Simulation summary

## smithsonite (ZnCO3) (R-3c)
PBE+D3 results
volume: 10 Å³ per atom
lab value: volume 9.39 Å³/atom (diffraction)

## melilite-type MgO7Si2Sr2
MS2 results
unit cell dimension a: 8.007 Å
unit-cell parameter c: 5.160 Å
lab value: a = 8.01, c = 5.164 Å (powder X-ray diffraction)

## I5Nb (P-1)
r2SCAN-L results
unit cell dimension a: 7.248 Å
b lattice parameter: 7.845 Å
unit-cell parameter c: 10.594 Å
α: 109.28 °
β: 91.07 °
angle between the a and b axes: 116.09 °
lab value: a = 7.591, b = 10.322, c = 6.977 Å (X-ray diffraction, on the paper's own axes)

## orthoferrite FeO3Sm
optB88-vdW results
remark: 4f moments left out
site-resolved spin magnetic moment of Fe: 3.52 Bohr magnetons
lab value: ordered moment 3.692 μB (single crystal, for Fe, single-crystal neutron diffraction at 300 K)